Fe8Rh7Ag (Pm-3m) by r2SCAN => atomic volume 13.6 A^3/atom
BaLaV2O6 (P4/mmm), (102) surface by r2SCAN => work function 3.83 eV
AgAuCF6 (P1) by r2SCAN+rVV10 => atomic volume 14.7 A^3/atom
Ag2Zn3SiAs4 (P-3m1) by r2SCAN+rVV10 => atomic volume 19.8 A^3/atom
Zn2PN3 (Cmc21) by r2SCAN => atomic volume 10.4 A^3/atom
LuCu7O12 (Im-3) by r2SCAN+U => calculated density 7.16 g/cm^3, ΔE vs. competing phases 119 meV/atom
trivanadium pentoxide (Cc) by r2SCAN+U => atomic volume 10.3 A^3/atom; vs experiment: V3O5 (C2/c): volume = 10.17 Å³/atom (diffraction)
Cs2Ag3ZrF12 (C2) by r2SCAN => magnetic moment 0.00 μB/atom
NiPd2O3 (Pm) by r2SCAN => atomic volume 11.4 A^3/atom
LiCoTe (F-43m) by r2SCAN => shear modulus 16 GPa, Young's modulus 43 GPa
MnNi4Al6 (Immm) by r2SCAN => formation energy from the elements -0.53 eV per atom
CsCuF4 (I4/mcm) by PBE0 => theoretical lowest direct bandgap 5.06 eV, calculated density 3.63 g/cm^3, ΔE vs. competing phases -3 meV/atom